Calculated properties

formula	symmetry	system	functional	remark	highest-frequency Γ mode without LO–TO splitting [cm⁻¹]	experiment
GaSb	No. 216	at the lattice parameters of InSb	LDA	without LO-TO splitting	178	unstrained GaSb (zinc blende, F-43m): highest zone-centre phonon = 225.6 cm⁻¹ (Raman scattering)
NbSi3C4	No. 156	-	PET-OMAD-S (machine-learned potential)	without LO-TO splitting	866	-
TiZrN2	No. 123	under 8 GPa	GGA-PBE	without LO-TO splitting	585	-
hexagonal CrSi2	-	-	vdW-DF-cx	without LO-TO splitting	483	highest zone-centre phonon = 456 cm⁻¹ (single crystal, 295 K, circularly polarised Raman)
TiMoAl4	No. 38	-	PET-OMat-S (machine-learned potential)	without LO-TO splitting	353	-
In3ClBr2	No. 187	-	LDA	without LO-TO splitting	154	-
TiCu	P-6m2	-1.6% biaxial strain in the (0001) plane	GGA-PBEsol	without LO-TO splitting	254	-
SnSiO4	No. 65	-1.6% isotropic strain within the (100) plane	LDA	without LO-TO splitting	883	-
AlSb	No. 216	-	GGA-PBE	without LO-TO splitting	305	highest zone-centre phonon = 319 cm⁻¹ (infrared reststrahlen reflectivity)
Ba2LaTaO6	No. 148	-	LDA	without LO-TO splitting	793	-
CsKCa2As2	No. 47	-	LDA	without LO-TO splitting	215	-
NaAgSc2Te4	No. 123	-	PET-OMAD-S (machine-learned potential)	without LO-TO splitting	244	-
PdFe2	No. 164	-	EAM (force field)	without LO-TO splitting	245	-
SbAlPAs	No. 156	-	GGA-PBEsol	without LO-TO splitting	473	-
rutile TiO2	P42/mnm	+3% biaxial strain in the (100) plane, other dimensions held	rigid-ion Morse (force field)	without LO-TO splitting	814	unstrained TiO2 (rutile, P42/mnm): highest zone-centre phonon = 826 cm⁻¹ (single crystal, B2g mode)
Al4Se3S	P3m1	-	r2SCAN+D3(BJ)-ATM	without LO-TO splitting	473	-